compound	symmetry	functional	shear elastic modulus [GPa]	Young's modulus [GPa]	expt.
CsFe2P4	I4/mmm	DFT-PBEsol	61	151	-
Mn2Co12P7	R-3	DFT (r2SCAN)	108	278	-
hexagonal tantalum diboride	-	DFT (r2SCAN)	205.5	507	shear modulus 228 GPa (powder), Young's modulus 551 GPa
AsFe₂Ti	I4/mmm, tetragonal	DFT (r2SCAN)	86	222	-